Calculated properties

[PW91] F6Rb2Sn [No. 164]: E_form = -2.84 eV per atom
[DFT (PBE)] ordered NbSe1.5Te0.5 [No. 156] (remark: doubtful: it includes the strain energy of another functional's geometry): E_form = -0.74 eV per atom
[PET-OMat-S (machine-learned potential)] ordered NiGe0.5Si0.5 [No. 25]: E_form = -0.30 eV per atom
[DFT-LDA] Fe3Ni5 [No. 10]: E_form = 0.00 eV per atom
[DFT (PBE)] MnO4P [No. 63]: E_form = -1.99 eV per atom
[r2SCAN meta-GGA] BiSbSe3 [No. 160], sheet, layer count 1 (remark: doubtful: it includes the strain energy of another functional's geometry): E_form = -0.33 eV per atom
[DFT-LDA] ordered TaAs1.5P0.5 [No. 12] (remark: doubtful: it includes the strain energy of another functional's geometry): E_form = -0.56 eV per atom
[WC] CeZr3O8 [Pm-3m] (remark: doubtful: it includes the strain energy of another functional's geometry): E_form = -3.46 eV per atom
[DFT (PBE)] Al2AsGaSb2 [No. 156]: E_form = -0.24 eV per atom
[DFT-LDA] wurtzite MgTe [P63mc] (remark: doubtful: it includes the strain energy of another functional's geometry): E_form = -0.84 eV per atom; vs experiment: formation enthalpy -208 kJ/mol (wurtzite (B4), 298 K)
[PET-MAD-S 1.6 (machine-learned potential)] SSeSn [No. 156] (remark: doubtful: it includes the strain energy of another functional's geometry): E_form = -0.44 eV per atom
[DFT (PBEsol)] CuPtSn2 [No. 58]: E_form = -0.36 eV per atom
[PBE+D3(BJ)] HAlO2 [Cmc21]: E_form = -2.34 eV per atom; vs experiment: formation enthalpy -995.3 kJ/mol (powder, high-temperature oxide-melt calorimetry)
[r2SCAN meta-GGA] ordered SrNiSi0.5Ge0.5 [No. 25] (remark: doubtful: it includes the strain energy of another functional's geometry): E_form = -0.44 eV per atom
[SevenNet-0 (machine-learned potential)] Co5Ge5Ni3Si3 [No. 6]: E_form = -0.37 eV per atom
[DFT (PBEsol)] ZrTiSi4 [F222]: E_form = -0.63 eV per atom
[r²SCAN+rVV10] ordered Sn0.2Ge0.8S0.2Te0.8 [No. 160]: E_form = -0.13 eV per atom
[MS2] zincblende AlN (remark: doubtful: it includes the strain energy of another functional's geometry): E_form = -1.46 eV per atom; vs experiment: AlN (P63mc): formation enthalpy -76.5 kcal/mol, or -1.66 eV/atom (298 K)
[PET-OMat-S (machine-learned potential)] NaS2Sm [No. 166]: E_form = -1.83 eV per atom
[DFT (PBEsol)] AlAs2GaIn4Sb4 [No. 8]: E_form = -0.12 eV per atom
[DFT-LDA] PbZrS3 [Pnma]: E_form = -1.27 eV per atom
[PET-OMat-S (machine-learned potential)] C3Ge2Si5 [No. 44]: E_form = 0.19 eV per atom
[DFT-LDA] ordered Nb0.5Ta0.5C [No. 123] (remark: doubtful: it includes the strain energy of another functional's geometry): E_form = -0.66 eV per atom
[PET-OMat-S+D3(BJ) (machine-learned potential)] Bi5SbTe9 [No. 8]: E_form = -0.21 eV per atom
[PBE+D3(BJ)] MgSn5O6 [Pmm2], sheet, 1 layer: E_form = -1.41 eV per atom
[r2SCAN meta-GGA] Ge3Si3N8 [Pm] (remark: doubtful): E_form = -0.74 eV per atom
[DFT (PBE)] AlGaO3 [No. 8]: E_form = -2.39 eV per atom
[r²SCAN+rVV10] Al2TaNbO8 [Cm] (remark: doubtful: it includes the strain energy of another functional's geometry): E_form = -2.93 eV per atom
[DFT (PBEsol)] K4AgAuSbAs [Cm]: E_form = -0.43 eV per atom
[DFT (PBEsol)] ordered Li2Si0.5Ge0.5O3 [No. 8]: E_form = -2.32 eV per atom
[PW91] normal spinel O4SnZn2: E_form = -1.48 eV per atom
[r2SCAN meta-GGA] SnPt2S2Te3Se, sheet: E_form = -0.38 eV per atom